Simulation summary

CdZn2Se2Te [P3m1] by DFT (PBEsol) -> electron effective mass 0.07 m_e
magnesium monoxide (MgO) [No. 225], +1% isotropic strain within the (111) plane by HSE06@PBE -> theoretical E_g 6.28 eV; vs observed: unstrained MgO (rocksalt, Fm-3m): band gap 7.77 eV (300 K)
NbMo3N4 [P-6m2] by DFT (PBE) -> D(E) averaged from about 0.2 eV below to about 0.2 eV above E_F 0.341 states/eV per atom
cadmium metaarsenate (CdAs2O6) [No. 162] by DFT (PBEsol) -> electron effective mass 0.25 m_e
intermetallic Li3Ag [No. 221] by PET-OMAD-S (machine-learned potential) (remark: doubtful: the cell and its end members may not have kept one structure) -> mixing enthalpy (reference states: Li and Ag, both in space group Fm-3m) -107.0 meV/atom
CaF2-type platinum dialuminide, +4.5% (110) biaxial strain, out-of-plane dimension fixed by PET-OMAD-S (machine-learned potential) -> lowest zone-centre optic mode frequency (negative when imaginary) 186.1 1/cm
silver copper silicide AgCuSi [No. 194] by PET-MAD-S 1.6 (machine-learned potential) -> ΔH_f 0.23 eV atom⁻¹
zinc-blende GaAs [F-43m], +1.5% uniaxial strain along [001] by GW (G0W0@PBEsol) -> theoretical E_g 1.10 eV; vs observed: unstrained GaAs (sphalerite, F-43m): band gap 1.43 eV (at Γ)
tantalum titanium carbide TaTiC2 [No. 187] by DFT (r2SCAN) -> D(E) averaged from about 0.2 eV below to about 0.2 eV above E_F 0.275 states/eV per atom, average band velocity magnitude at E_F 6.308 10⁵ m/s, direction-averaged Drude plasma frequency 4.949 eV, in-plane Drude plasma frequency 3.732 eV, Drude plasma energy ħω_p along the c axis 6.756 eV, product of resistivity and electron mean free path, averaged over directions 13.25 10⁻¹⁶ Ω m²
intermetallic CaAl2Ga2 [No. 164] by PET-OMAD-S (machine-learned potential) (remark: without LO-TO splitting) -> highest-frequency Γ mode without LO–TO splitting 258 1/cm
intermetallic AuAg [No. 123] by DFT (PBEsol) -> transverse wave speed c_T in a polycrystalline solid 1.531 km s⁻¹, θ_D from elastic constants 201.4 K
SiC [P-6m2], -1.5% biaxial strain in the (0001) plane, other dimensions held by hybrid DFT (HSE06) -> theoretical minimum direct band gap 2.797 eV; vs observed: unstrained SiC (3C, F-43m): smallest direct gap 6.0 eV (298 K)
GaBP2 [No. 156], -1% isotropic strain within the (0001) plane by DFT (PBE) -> theoretical minimum direct band gap 1.113 eV
rocksalt muriate of potash by DFT (PBE) -> ν_VRH 0.263, longitudinal acoustic velocity (polycrystalline average) 3.890 km s⁻¹, transverse wave speed c_T in a polycrystalline solid 2.205 km s⁻¹, θ_D from elastic constants 228.7 K; vs observed: Poisson's ratio 0.274 (300 K, isotropic average from elastic constants), longitudinal speed of sound 3.915 km/s (NaCl structure, polycrystal, derived from elastic constants and density, VRH average), transverse speed of sound 2.17 km/s (from the shear modulus and density), Debye temperature 230 K (approximate)
TiSiC2 [No. 156] by PET-OMAD-S (machine-learned potential) -> incompressibility 180 GPa
indium gallium aluminum nitride In2GaAlN4 [No. 111] by DFT (PBEsol) -> hole effective mass (harmonic mean over directions) 0.262 m_e, G_Hill 75.99 GPa, aggregate Young's modulus Y (VRH) 197.2 GPa, C11 219.8 GPa, C12 132.4 GPa